Calculated properties

C₂₀H₁₆Br₄FeS₈Se₈ in P1̄, uniaxially strained by -0.5% along [010] by SOGGA -> net magnetic moment μ 0.08 μB per atom
Li₂CdSTe in P3m1 by HSE06 -> volume per atom 22.4 Å³ per atom
tin selenide SnSe₂ in P6₃/mmc by r2SCAN+rVV10 (remark: doubtful: it includes the strain energy of another functional's geometry) -> energy relative to the P21/c phase 178.7 meV atom⁻¹
Cs4CdZnGe2 in C2/m, +3% biaxial strain in the (001) plane by GLLB-SC -> theoretical min. direct gap 1.211 eV
C10HgMn2O10 in P-1, at 4.5 GPa by r2SCAN+rVV10 -> lattice parameter a 5.723 Å, length of lattice vector b 5.782 Å, unit cell dimension c 8.775 Å, volumetric mass density 3.425 g/cm^3, average nearest-neighbor distance ⟨dNN⟩ 1.262 Å, d_min(O–first shell) 1.143 Å [measured: C10HgMn2O10 (P-1): a = 6.325 Å (single crystal, single-crystal X-ray diffraction, on the paper's own axes)]
LN-type ZnSnO₃, uniaxially strained by +1.2% along [11̄00] by r²SCAN -> volume per atom 11.3 Å³ per atom
LaAuPb intermetallic in P6₃mc by PBE0 -> theoretical VBM–CBM gap 0.00 eV
La₅SbBi₄ in I4/m, uniaxially strained by -1% along [001] by r²SCAN -> volume per atom 36.3 Å³ per atom
Ba2LaRuO6 in R-3 by HSE06 -> lattice parameter a 6.060 Å, unit cell dimension c 14.64 Å, volumetric mass density 6.534 g/cm^3, average nearest-neighbor distance ⟨dNN⟩ 2.154 Å
K₂MoOCl₅ in I4mm, uniaxially strained by -2% along [100] by PBEsol -> direction-averaged hole mass mh (harmonic mean) 1.897 mₑ, maximum spin magnetic moment on a single atom 0.807 Bohr magnetons, strain energy Es 0.746 meV atom⁻¹, axial stress under uniaxial loading (tensile positive) -0.438 GPa
Be₃Hg₃SeTe₅ in P3m1 by PBEsol -> polycrystalline shear modulus in the Voigt-Reuss-Hill approximation 20.61 GPa, VRH-averaged elastic modulus E 54.28 GPa, elastic constant C11 70.89 GPa, elastic constant C12 33.11 GPa, elastic constant C13 32.66 GPa, elastic constant C33 114.9 GPa
UAu₂ intermetallic in Cmmm, +1% isotropic strain within the (001) plane by r²SCAN -> volume per atom 21.0 Å³ per atom [measured: unstrained UAu2 (P-3m1): volume = 20.30 Å³/atom (diffraction)]
Y₃FeIn₅ intermetallic in P6̄2m by r²SCAN (remark: not the ground state; doubtful: the run may have ended in a false, metastable or unconverged electronic or spin state) -> minimum optical phonon frequency ω_min at the Γ point (imaginary modes negative) -257.0 cm^-1
lithium nickel iodide LiNiI₄ in P2/m by r²SCAN -> density of states N(E) averaged over approximately EF ± 0.2 eV 0.647 states/eV per atom, spin polarization near the Fermi level 40.83 %, maximum spin magnetic moment on a single atom 1.133 Bohr magnetons
tin telluride Sn₂Te₃ in R3̄m, +3.6% isotropic strain within the (0001) plane by r2SCAN+rVV10 -> volume per atom 32.4 Å³ per atom
Pt3Ni4Cu in I4/mmm, at 5 GPa by r²SCAN (remark: doubtful) -> volume per atom 12.4 Å³ per atom